Pb₃Sn₂Se₂Te₃ (space group #107), +3% axial strain in the [110] direction
functional: DFT (PBE)
energy relative to the unstrained cell: 8.364 meV/atom
uniaxial stress, positive in tension: 2.597 GPa

Ni2In-type MnCoSi (space group #194), using the MnCoGe cell parameters
functional: SCAN
density of states within about 0.2 eV of the Fermi level: 0.564 states/eV per atom
spin polarisation near the Fermi level: -9.14 %
largest spin moment on one atom: 3.425 μB
measured: unstrained MnCoSi (Pnma): ordered moment = 2.2 μB (powder, for Mn, neutron diffraction)

Ba3VO5 (space group I4/mcm)
functional: DFT-LDA
formation energy: -2.99 eV/atom

Sc₂AlN₃ (space group #164)
functional: DFT (PBEsol)
density: 4.309 g/cm³
mean distance to the nearest neighbour: 2.153 Å
lattice constant a: 3.076 Å
lattice constant c: 7.475 Å
mean distance from the Al site to its 6 nearest neighbours: 2.103 Å

Pb₃Se₂Te (space group #139)
functional: DFT (PBE)
remark: without LO-TO splitting
highest zone-center phonon: 111 cm-1

ZrSnS₂Se₂, nanosheet, uniaxially strained by +2% along a shortest lattice vector
functional: DFT (PBEsol)
lattice constant a: 3.750 Å
lattice constant b: 6.491 Å
mean distance to the nearest neighbour: 2.597 Å
height between the outermost atoms: 3.203 Å
shortest distance from Se to its first shell of neighbours: 2.688 Å
longest distance from Se to its first shell of neighbours: 2.739 Å

ScCrFeCoO₆ (space group #146)
functional: r2SCAN meta-GGA
magnetic moment: 0.80 μB/atom

Ru2CoNi (space group P4/mmm)
functional: PET-OMat-S (machine-learned potential)
remark: without LO-TO splitting
highest zone-center phonon: 231 cm-1